DFT results

* LiP (P21/c): DFT-r2SCAN cell volume per atom 16 Å3/atom; vs experimental value: volume 15.58 Å³/atom (diffraction)
* orthorhombic BaSr₃O₄ (Cmmm): DFT-r2SCAN cell volume per atom 18 Å3/atom
* orthorhombic Y₂FeC₄ (Ibam): DFT-r2SCAN cell volume per atom 13 Å3/atom
* 1T-RhTe2 (P-3m1): r²SCAN+rVV10 cell volume per atom 24 Å3/atom; vs experimental value: RhTe2 (Pa-3): volume 22.27 Å³/atom (diffraction)
* MgCd4S5 (I-4): r²SCAN+rVV10 cell volume per atom 24 Å3/atom
* monoclinic La₂NiSnO₆ (P2₁/c): r²SCAN+U cell volume per atom 13 Å3/atom
* hexagonal InTi₄N₃ (P6₃/mmc): DFT-r2SCAN cell volume per atom 12 Å3/atom
* alpha-HC(NH2)2SnI3 (Amm2): DFT-r2SCAN cell volume per atom 21 Å3/atom; vs experimental value: volume 21.13 Å³/atom (340 K, diffraction)